We ran DFT (PBEsol) on β-lithium aluminide (-2% (111) biaxial strain) and found that its lowest optical phonon at the zone centre (negative if imaginary) is 271.7 cm⁻¹.
When In2AsAlN4 (space group Pm) is calculated with PET-OMat-S (machine-learned potential), the lowest optical phonon at the zone centre (negative if imaginary) is 67.50 cm⁻¹.
We ran rVV10 on ReSSe (space group P-6m2) and found that its lowest optical phonon at the zone centre (negative if imaginary) is 23.94 cm⁻¹.
We ran Tersoff (force field) on CSi3 (space group P-4m2) and found that its lowest optical phonon at the zone centre (negative if imaginary) is 332.4 cm⁻¹.
We ran SevenNet-0 (machine-learned potential) on YMn2O4 (space group C2/c) (remark: not the ground state) and found that its lowest optical phonon at the zone centre (negative if imaginary) is 73.30 cm⁻¹.
When Mo2Ir (space group Fm-3m) (constrained to the Mo2Co lattice) is calculated with DFT-LDA, the lowest optical phonon at the zone centre (negative if imaginary) is 227.2 cm⁻¹.
We ran WC on BaHg2As2 (space group I4/mmm) and found that its lowest optical phonon at the zone centre (negative if imaginary) is 48.56 cm⁻¹.
We ran SevenNet-l3i5 (machine-learned potential) on ordered Sr0.5Ca0.5ZrO3 (space group Pmm2) and found that its lowest optical phonon at the zone centre (negative if imaginary) is 77.47 cm⁻¹.
We ran PET-OMat-S (machine-learned potential) on GeAs2S2Te2 (space group I-4m2) and found that its lowest optical phonon at the zone centre (negative if imaginary) is -223.4 cm⁻¹.
When TiSn2S4Se2 (space group P3m1) is calculated with PET-MAD-S 1.6+D3(BJ) (machine-learned potential), the lowest optical phonon at the zone centre (negative if imaginary) is 23.55 cm⁻¹.
When MoTaAs3 (space group C2/m) is calculated with PET-MAD-S 1.6 (machine-learned potential), the lowest optical phonon at the zone centre (negative if imaginary) is 85.45 cm⁻¹.
As measured, unstrained Si3N4 (P63/m) has an electronic permittivity of 4. When beta-Si3N4 (space group P63/m) (-0.8% biaxial strain in the (0001) plane) is calculated with r2SCAN meta-GGA, the lowest optical phonon at the zone centre (negative if imaginary) is 179.9 cm⁻¹ and the mean electronic relative permittivity is 3.992.